GeBi2Se2Te2, atomically thin sheet, uniaxial strain ε_yy = -2%, y in-plane and ⊥ shortest lattice vector; r2SCAN (remark: doubtful); electron affinity: 4.32 eV
indium antimonide-IV (No. 63); LDA (remark: doubtful: it includes the strain energy of another functional's geometry); energy relative to the zinc blende structure: 55.40 meV/atom
Ba3SiS (No. 156), under an applied pressure of 2 GPa; PBEsol (remark: doubtful); volume: 34.2 Å³/atom
HfTi3Si8 (C222), -1% biaxial strain in the (001) plane; SevenNet-l3i5 (machine-learned potential); volume: 14.5 Å³/atom
NbRu2IrO8 (Imm2); r2SCAN; density of states within about 0.4 eV of the Fermi level: 0.463 states/eV per atom
GeBi2Te4, atomically thin sheet; PBEsol; formation energy: -0.13 eV/atom
CsLaSn2S6 (No. 123); PET-OMat-S (machine-learned potential); shear modulus (Hill average): 23.08 GPa; Young's modulus (Hill average): 60.58 GPa; elastic constant C11: 79.59 GPa; elastic constant C12: 51.18 GPa; elastic constant C13: 28.44 GPa; elastic constant C33: 109.7 GPa
Al5BN6 (No. 146); WC; mean electron effective mass: 0.35 m_e
zinc blende lithium bromide; PET-OMAD-S+D3(BJ) (machine-learned potential); elastic Debye temperature: 161.6 K; vs expt.: LiBr (Fm-3m): Debye temperature 248 K (from elastic constants)
Na3SbSeS3 (No. 160); PBE; hole mass (harmonic mean over directions): 0.968 m_e
MnCoC2O6 (R-3); optB88-vdW+U; largest spin moment on one atom: 4.591 μB
In2Au2O3S3 (No. 5), +2% (100) biaxial strain; PBE+D3(BJ); calculated smallest direct gap: 0.754 eV
ZnAl (No. 166), +2% (0001) biaxial strain; PBE; strain normal to the (0001) plane: -1.950 %
Ag5PdSn2 (No. 6); PET-OMat-S (machine-learned potential); formation energy: -0.11 eV/atom
CoNiO3 (No. 148), -4.5% (0001) biaxial strain; LDA; net magnetic moment: 0.20 μB/atom
TaNbCN (No. 160); r2SCAN+rVV10; calculated band gap: 0.00 eV
Ni4SiGe3 (No. 6), -2.4% (100) biaxial strain; PBE; calculated band gap: 0.00 eV
InAl3O6 (No. 155), R3 ordering, 38% unlike pairs; MACE-MPA-0 (machine-learned potential); volume: 9.8 Å³/atom
Ta2CoNiSi2 (No. 160), [11-20], [1-100] shear strain component = +2.25%; PBEsol; mean distance to the nearest neighbour: 2.399 Å; shortest distance from Ta to its first shell of neighbours: 2.394 Å; longest distance from Ta to its first shell of neighbours: 2.440 Å
copper gallium sulfide (CuGaS2) (No. 166); LDA; bulk modulus: 108 GPa; vs expt.: CuGaS2 (chalcopyrite, I-42d): bulk modulus 96 GPa
TaMo4 (Fmmm); PET-MAD-S 1.6 (machine-learned potential); formation energy: -0.04 eV/atom
Ga2AlPAs2 (No. 8); PBEsol; mean electron effective mass: 0.09 m_e
BaCo2Ge2O8 (No. 1); PBE+U; lattice constant a: 5.469 Å; lattice constant b: 5.532 Å; lattice constant c: 8.234 Å
SnZr2WSe8 (No. 156), in the SnZr2WS8 lattice; optB88-vdW; density of states within about 0.4 eV of the Fermi level: 0.262 states/eV per atom
InGa3P4 (No. 8), +2.4% (100) biaxial strain; LDA; mean electron effective mass: 0.10 m_e
W2VN3 (No. 12); PBEsol; lattice constant a: 5.041 Å; lattice constant b: 9.793 Å; lattice constant c: 2.809 Å; density: 13.27 g/cm³; mean distance to the nearest neighbour: 2.086 Å; β of the conventional cell: 123.8 °
FeCo3 (No. 123); LDA; density of states within about 0.2 eV of the Fermi level: 1.221 states/eV per atom; mean Fermi velocity: 2.838 10⁵ m/s; spin polarisation near the Fermi level: -52.94 %; largest spin moment on one atom: 2.391 μB
GaAlN2 (No. 160); HSE06@PBE; calculated band gap: 4.02 eV
Hf4Co7Ge6 (Im-3m); r2SCAN; density of states within about 0.4 eV of the Fermi level: 0.424 states/eV per atom
germanium dioxide (GeO2) (No. 56), +4.5% (001) biaxial strain; r2SCAN; longest distance from Ge to its first shell of neighbours: 1.764 Å; strain normal to the (001) plane: -5.398 %
MnP-type platinum monogermanide; PBEsol; volume: 16.2 Å³/atom; vs expt.: volume 16.14 Å³/atom (diffraction)
TaSiC2 (P3m1); MACE-MPA-0 (machine-learned potential); formation energy: 0.33 eV/atom